r²SCAN gives cubic FrRb2As in Fm-3m a magnetic moment of 0.00 μB per atom. r2SCAN+U predicts that monoclinic Mo2O5 in C2/m has a largest local moment of 0.39 μ_B, a μ_0M_s of 0.00 T and an energy of the lowest non-ferromagnetic order relative to the ferromagnetic state of -134.3 meV per magnetic atom. r²SCAN predicts that Sr2SnWO6 in R-3 has a volume per atom of 14.0 Å³ per atom. r2SCAN+rVV10 gives monoclinic TeSeO in P21 a mass per unit volume of 5.54 g/cc, a ΔE vs. competing phases of 25 meV atom⁻¹ and a cohesion energy of 3.23 eV atom⁻¹. r2SCAN+U predicts that monoclinic MnFeO3 in Cc has a K_0 of 188 GPa. r2SCAN+rVV10 predicts that the (0001) surface of CrNb3Se8 in P-3m1 has a work function of 5.21 eV. r²SCAN gives monoclinic PbBeF6 in P21/m a volume per atom of 13.6 Å³ per atom. r2SCAN+rVV10 gives ThSe2 in Pnma a volume per atom of 25.4 Å³ per atom. In the lab, it shows a volume of 25.41 Å³/atom (diffraction).